compound; space group; case; method; remark; result; experimental value
GeHfO4; F-43m; gallium at the hafnium position (Ga_Hf), site fraction 1/4; GGA-PBEsol; -; "cell parameter a 8.183 Å; mean dopant-site bond length (CN = 4) 1.831 Å; lattice volume change on a per-atom basis -9.707 %"; -
zinc-blende GaAs; F-43m; (110) surface, 18.4 Å film; HSE06@PBE; -; calculated smallest valence-to-conduction band gap at the same k-point 1.514 eV; bulk GaAs (zincblende, F-43m): band gap 1.42 eV (300 K, spectroscopic ellipsometry)
HfZrSe2Te2; Pm; -; GGA-PBEsol; -; density of states N(E) averaged over approximately EF ± 0.2 eV 0.215 states/eV per atom; -
ordered W0.5Mo0.5Te2; Pmmn; -; optB88-vdW; -; "hole eff. mass (directional harmonic avg.) 1.254 m0; polycrystalline shear modulus in the Voigt-Reuss-Hill approximation 23.76 GPa; Hill-averaged Young's modulus 58.98 GPa"; -
Pb6SSe5; C2/m; (010) surface plane, t_film = 19.7 Å; HSE06@PBE; -; calculated smallest valence-to-conduction band gap at the same k-point 0.732 eV; -
rock-salt CdO; -; -; LAK; doubtful: it includes the strain energy of another functional's geometry; formation energy -1.4 eV atom⁻¹; formation enthalpy -61.7 kcal/mol (monteponite, 298 K)
rutile-type CaBr2; P42/mnm; (001) surface, 6.6 Å film; PBEsol+D3; doubtful: it includes the strain energy of another functional's geometry; surface energy γ 0.5 J/m2; -
Si2GeN4; P21/m; -; HSE; -; "calculated largest gap near EF 5.454 eV; calculated E_gap (HOMO-LUMO) 5.454 eV"; -
Zr2CN; P4/mmm; (110) surface plane, t_film = 4.7 Å; RPBE; -; density of states N(E) averaged over approximately EF ± 0.2 eV 0.314 states/eV per atom; -
ferroelectric LiTaO3; R3c; (11-20) surface plane, t_film = 7.7 Å; GGA-PBEsol; -; ionization energy 7.0 eV; -
tetragonal WO3; P4/ncc; (100) surface plane, t_film = 13.2 Å; LDA; doubtful: it includes the strain energy of another functional's geometry; surface energy γ 1.2 J/m2; -
HfTiSe2Te2; P2/m; 2D slab, 1 layer thick; LDA; -; workfunction 5.2 eV; -
hexagonal Co2P; -; -; LAK; -; magnetization M 0.6 μ_B/atom; -
Zn5Se2Te3; R3m; (11-20) surface, 4.2 Å film; GGA-PBE; -; electron affinity χ 3.0 eV; -
TaNbO5; Pm; W substituting for Nb, 1 in 4; GGA-PBE; -; ΔE_sub 2.3 eV; -
GaAlO3; R-3; (0001) surface, 8.9 Å film; GGA-PBE; -; ionization energy 6.5 eV; -
ordered Ga0.75Al0.25As; Cm; (010) surface plane, t_film = 9.9 Å; PBE0@PBE; -; calculated Eg 2.6 eV; Ga0.75Al0.25As (alloy, F-43m): band gap 1.81 eV (film, 300 K, direct, reflectivity)
AuBr; -; 2D slab; PBEsol+D3(BJ); -; electron affinity χ 3.2 eV; -
zinc-blende InSb; F-43m; -; PET-OMat-S (machine-learned potential); -; V/N 36 Å3/atom; volume 34.12 Å³/atom (diffraction)
SiGe4C7; Cm; -; PET-MAD-S 1.6 (machine-learned potential); -; "polycrystalline shear modulus in the Voigt-Reuss-Hill approximation 60.58 GPa; Hill-averaged Young's modulus 155.8 GPa; largest normal-mode wavenumber at the simulation cell's Brillouin-zone center 1586 1/cm; Poisson's ratio νH in the Hill approximation 0.286; isotropic aggregate VP 6.615 km s⁻¹; aggregate shear-wave velocity VS 3.621 km s⁻¹"; -
brucite H2MgO2; P-3m1; 2D slab, 4-layer slab; r²SCAN+rVV10; -; electron affinity χ 0.6 eV; -
4H-Ge; P63/mmc; (10-10) surface, 3.5 Å film, hydrogen-capped; r²SCAN; -; γ (relative to bulk and molecular H2) 0.266 J/m2; -
Hf6Ta2TeSSe14; -; 2D slab; GGA-PBE; -; "average nearest-neighbor distance 2.630 Å; out-of-plane distance between the outermost atoms 3.571 Å; cell parameter a 12.81 Å; unit-cell parameter b 14.79 Å; mean S–neighbor distance (3 nearest neighbors) 2.543 Å; mean Te–neighbor distance (3 nearest neighbors) 2.894 Å"; -
FeWCoNi; Cmme; -; LDA; -; V/N 11 Å3/atom; -